Simulation summary

compound  space group  system  functional  computed electronic band gap [eV]  lab value
WAl  P4/nmm, No. 129  -  sX-LDA  0.00  -
TiP-type ZrAs  -  under 10 GPa pressure  HSE06  0.00  ZrAs (P63/mmc) at ambient pressure: band gap 0 eV (metallic, no gap)
CaYZn2Ge2  P-3m1  -  HSEsol  0.00  -
SnSi3O8  P2/m  -  HSE06  5.07  -
Hf2RuN3  Immm  -  HSE06  0.00  -
LuScV2O8  I-4, No. 82  -  HSE06  4.17  -
Y2AlN  C2/m  -  HSEsol  0.00  -
Cu2ZnSiSe2Te2  Fmm2, No. 42  -  HISS  1.36  -